First-principles data

[DFT-PBEsol] WSi2C3 in I-4m2: volume = 11.2 Å³ per atom
[DFT-PBEsol] Ga2Ge2O7 in C2/c: volume = 12.1 Å³ per atom
[DFT-r2SCAN] MoMnCo6 in Amm2 (remark: doubtful: the cells may be in different spin or electronic states, so their differences needn't come from the stated change): volume = 11.4 Å³ per atom
[DFT-PBEsol] SrO2 in Immm: volume = 14.9 Å³ per atom [experiment: SrO2 (I4/mmm): volume 13.76 Å³/atom (diffraction)]
[HSE06+D3] AsP3Se6 in Cm: volume = 23.1 Å³ per atom
[DFT-PBEsol] Hg2Zn2S2TeSe in Cm: volume = 25.0 Å³ per atom
[PET-MAD-S 1.6 (machine-learned potential)] Ra4Mg4Sb3PH4 in P3m1: volume = 26.9 Å³ per atom
[DFT-HSE06] Ca2MgCoRh in C2/c (remark: doubtful): volume = 22.5 Å³ per atom
[DFT-PBEsol] Mo4W2Si3 in C2: volume = 17.4 Å³ per atom
[SevenNet-l3i5 (machine-learned potential)] K2MgH4 in I4/mmm: volume = 15.9 Å³ per atom [experiment: volume 15.82 Å³/atom (diffraction)]
[DFT-PBEsol] CuNi3Al6 in Amm2: volume = 12.7 Å³ per atom
[DFT-PBEsol] La4AlGa3O12 in P-1: volume = 11.5 Å³ per atom